{"formula": "FePt", "sg": "Pmma", "xc": "GGA-PBEsol", "N(E) within ~0.4 eV of E_F [states/eV per atom]": 0.832, "largest atomic spin magnetic moment [μB]": 2.785, "observed": "FePt (chemically ordered): ordered moment 2.8 μB (for Fe, neutron diffraction)"}
{"formula": "Pb5Ge6C", "sg": "P3m1", "case": "on the lattice of Sn5Ge6C", "xc": "LDA", "N(E) within ~0.4 eV of E_F [states/eV per atom]": 0.274}
{"formula": "Sn5C4Si3", "sg": "P3m1", "xc": "GGA-PBEsol", "N(E) within ~0.4 eV of E_F [states/eV per atom]": 0.289}
{"formula": "WPd3", "sg": "Pm-3m", "xc": "HSE06", "N(E) within ~0.4 eV of E_F [states/eV per atom]": 1.174}
{"formula": "Sc5SiSe4S", "sg": "C2/m", "case": "under biaxial strain of -1% in the (001) plane", "xc": "GGA-PBEsol", "N(E) within ~0.4 eV of E_F [states/eV per atom]": 0.229, "E(ε) − E(0) [meV/atom]": 2.383, "mean in-plane normal stress in the tension-positive convention [GPa]": -1.798}
{"formula": "CoV15", "sg": "Cmmm", "xc": "GGA-PBEsol", "N(E) within ~0.4 eV of E_F [states/eV per atom]": 1.402, "Voigt–Reuss–Hill shear modulus [GPa]": 36.64, "Young's modulus E in the Hill approximation [GPa]": 103.7, "Poisson's ratio (Voigt–Reuss–Hill average)": 0.415, "polycrystalline longitudinal sound velocity [km/s]": 6.114, "S-wave velocity of the polycrystalline material [km/s]": 2.333, "observed": "V0.9375Co0.0625 (alloy, Im-3m): shear modulus 52.5 GPa (ultrasonic pulse-echo)"}
{"formula": "U3O8", "sg": "Cmmm", "case": "+2.25% biaxial (010) strain at constant perpendicular cell length", "xc": "PBEsol+U", "remark": "doubtful", "N(E) within ~0.4 eV of E_F [states/eV per atom]": 0.341, "spin polarization near E_F [%]": 86.61}
{"formula": "Ag2Mn2AsS6", "sg": "C2/m", "case": "C2/m configuration, 67% heteroatomic pairs", "xc": "GGA-PBEsol", "remark": "not the ground state", "N(E) within ~0.4 eV of E_F [states/eV per atom]": 0.534, "spin polarization near E_F [%]": -56.30, "largest atomic spin magnetic moment [μB]": 1.672}
{"formula": "Ni2NpSi2", "sg": "I4/mmm", "xc": "PBEsol+SOC", "N(E) within ~0.4 eV of E_F [states/eV per atom]": 1.501, "largest atomic spin magnetic moment [μB]": 2.976, "maximum absolute local orbital moment [μB]": 3.143}
{"formula": "VZr2HfTe8", "sg": "P2/m", "xc": "LDA", "N(E) within ~0.4 eV of E_F [states/eV per atom]": 0.472, "spin polarization near E_F [%]": 42.85, "largest atomic spin magnetic moment [μB]": 1.730}
{"formula": "SnAuSb", "sg": "P213", "case": "under biaxial strain of +2% in the (001) plane", "xc": "HSE06", "N(E) within ~0.4 eV of E_F [states/eV per atom]": 0.314}
{"formula": "FeB-type HfSi", "sg": "Pnma", "xc": "LDA", "N(E) within ~0.4 eV of E_F [states/eV per atom]": 0.268}
{"formula": "CrAg2O2", "sg": "P-3m1", "case": "↑↑↓ spin order", "xc": "TASK", "N(E) within ~0.4 eV of E_F [states/eV per atom]": 0.481, "spin polarization near E_F [%]": 19.83, "largest atomic spin magnetic moment [μB]": 2.865}
{"formula": "Gd4Fe3ReSi4", "sg": "I-42m", "xc": "GGA-PBEsol", "N(E) within ~0.4 eV of E_F [states/eV per atom]": 0.974, "spin polarization near E_F [%]": -6.97, "largest atomic spin magnetic moment [μB]": 6.869}
{"formula": "Ga2Ru8TaZr5", "sg": "P2/m", "case": "under biaxial strain of +2.4% in the (100) plane", "xc": "r²SCAN", "N(E) within ~0.4 eV of E_F [states/eV per atom]": 0.296, "E(ε) − E(0) [meV/atom]": 18.41, "mean in-plane normal stress in the tension-positive convention [GPa]": 7.383}
{"formula": "Ni2CoIrSi8", "sg": "R-3m", "case": "at 6 GPa", "xc": "HSE06", "N(E) within ~0.4 eV of E_F [states/eV per atom]": 0.146}